Simulation summary

formula, symmetry, method, result, experimental value
wurtzite CdTe, P63mc, GGA-PBEsol, G_Hill 14.12 GPa; aggregate Young's modulus Y (VRH) 38.09 GPa; elastic stiffness coefficient c11 61.82 GPa; elastic stiffness coefficient c12 34.62 GPa; elastic stiffness coefficient c13 28.11 GPa, "CdTe (F-43m): shear modulus = 14.2 GPa; CdTe (cubic, F-43m): Young's modulus = 36.52 GPa"
hexagonal diamond (C), -, PET-MAD-S 1.6 (machine-learned potential), G_Hill 493.4 GPa; aggregate Young's modulus Y (VRH) 1050 GPa; elastic stiffness coefficient c11 1103 GPa; elastic stiffness coefficient c12 83.84 GPa; elastic stiffness coefficient c13 12.26 GPa; elastic stiffness coefficient c33 1187 GPa, "C (Fd-3m): shear modulus = 535.7 GPa (295 K, Voigt-Reuss-Hill average of measured elastic constants); C (diamond, Fd-3m): Young's modulus = 1141 GPa"
hexagonal NbTaC2, "P-6m2, no. 187", PET-MAD-S 1.6 (machine-learned potential), G_Hill 109.6 GPa; aggregate Young's modulus Y (VRH) 286.2 GPa, -
tetragonal AlGaSb2, "P-4m2, no. 115", PET-OMAD-S+D3(BJ) (machine-learned potential), G_Hill 27.89 GPa; aggregate Young's modulus Y (VRH) 71.52 GPa; elastic stiffness coefficient c11 98.17 GPa; elastic stiffness coefficient c12 23.30 GPa; elastic stiffness coefficient c13 42.70 GPa; elastic stiffness coefficient c33 78.76 GPa, -